First-principles data

Within revPBE, K$_5$AuPBi [P6$_3$mc] (remark: doubtful: it includes the strain energy of another functional's geometry) is found to have a formation energy of -0.3 eV per atom.
Th2Pd [I4/mcm] was studied in PET-OMat-S (machine-learned potential), where its formation energy equals -0.5 eV per atom.
Within LAK, FeCoB [Cm] (remark: doubtful: it includes the strain energy of another functional's geometry) is found to have a formation energy of -0.1 eV per atom.
Within LAK, MnNi$_2$ [I4/mmm] (remark: not the ground state; doubtful: it includes the strain energy of another functional's geometry) is found to have a formation energy of 0.2 eV per atom.
ZnSn$_4$S$_5$ [I4/mmm] was studied in SevenNet-l3i5 (machine-learned potential), where its formation energy equals -0.4 eV per atom.
InSc$_3$O$_6$ [Cm] was studied in SevenNet-0 (machine-learned potential), where its formation energy equals -3.0 eV per atom.
Within PBEsol, NbGaC2 [P-3m1] is found to have a formation energy of 0.3 eV per atom.
WMo2ReS8 [Pmm2] was studied in r2SCAN (remark: doubtful: it includes the strain energy of another functional's geometry), where its formation energy equals -0.8 eV per atom.
MnFe$_3$ [P$\bar{6}$m2] was studied in LDA, where its formation energy equals -0.2 eV per atom.
HfTaSi2 [Pmmm] was studied in PET-OMat-S (machine-learned potential), where its formation energy equals -0.3 eV per atom.
In2AlP2As [P3m1] was studied in PBE, where its formation energy equals -0.3 eV per atom.
Pr$_{12}$Mn$_5$Bi [Immm] was studied in PBE, where its formation energy equals 0.1 eV per atom.
Within PET-OMAD-S (machine-learned potential), Cd$_2$SSe [I2$_1$2$_1$2$_1$] is found to have a formation energy of -0.6 eV per atom.
argutite (GeO$_2$) was studied in WC, where its formation energy equals -1.6 eV per atom. Experimentally, GeO2 (P42/mnm) has a formation enthalpy of -580 kJ/mol, or -2 eV/atom (tetragonal, 298 K).
AsGaAlSb3 [Imm2] was studied in PBEsol, where its formation energy equals 0.1 eV per atom.
rutile HfO2 [P42/mnm] was studied in revTPSS (remark: doubtful: it includes the strain energy of another functional's geometry), where its formation energy equals -3.5 eV per atom. Experiment gives HfO2 (P21/c) a formation enthalpy of -1117 kJ/mol (298 K).
Within MACE-MPA-0 (machine-learned potential), LaLuZr$_2$O$_7$ [Imma] is found to have a formation energy of -3.6 eV per atom.
Within r2SCAN, Ge$_2$N$_2$O [Imm2] is found to have a formation energy of -0.6 eV per atom.
rock-salt SnSb was studied in PET-MAD-S 1.6 (machine-learned potential), where its formation energy equals 0.0 eV per atom.
Within PBEsol, Pb$_3$Si$_5$ [C222] is found to have a formation energy of 0.3 eV per atom.
Within LDA, CuPbAl$_2$S$_5$ [P3m1] (remark: doubtful: it includes the strain energy of another functional's geometry) is found to have a formation energy of -0.7 eV per atom.
InGa$_2$PAs$_2$ [Imm2] was studied in MS2 (remark: doubtful: it includes the strain energy of another functional's geometry), where its formation energy equals -0.3 eV per atom.
In$_5$PS$_4$Cl$_2$ [Amm2] was studied in PET-MAD-S 1.6 (machine-learned potential), where its formation energy equals -0.6 eV per atom.
LiPd$_2$Sn [Fm$\bar{3}$m] was studied in r2SCAN, where its formation energy equals -0.6 eV per atom.
HfCrN$_2$ [P3m1] was studied in PBEsol (remark: not the ground state), where its formation energy equals -0.9 eV per atom.
Within PBEsol, HfWTi$_2$O$_8$ [Imm2] is found to have a formation energy of -2.9 eV per atom.
L12 PtCu$_3$ was studied in r²SCAN+SOC, where its formation energy equals -0.1 eV per atom. Measurements on it find a formation enthalpy of -43.19 kJ/mol, or -0.1119 eV/atom (powder, direct synthesis calorimetry).
Mo$_4$S$_3$Se$_3$Te$_2$ [P3m1] was studied in rev-vdW-DF2, where its formation energy equals -0.7 eV per atom.
WSe$_3$ [P6/mmm] was studied in PBEsol, where its formation energy equals 0.2 eV per atom.
Within PBE+U, Li$_2$CoV$_3$O$_{10}$ [Pm] is found to have a formation energy of -2.1 eV per atom.
Within AM05, YMn3Ta3Ge6 [P6mm] (remark: doubtful: it includes the strain energy of another functional's geometry) is found to have a formation energy of -0.3 eV per atom.
HfMo$_2$Nb$_2$N$_5$ [I4mm] was studied in PBE (remark: doubtful: it includes the strain energy of another functional's geometry), where its formation energy equals -0.8 eV per atom.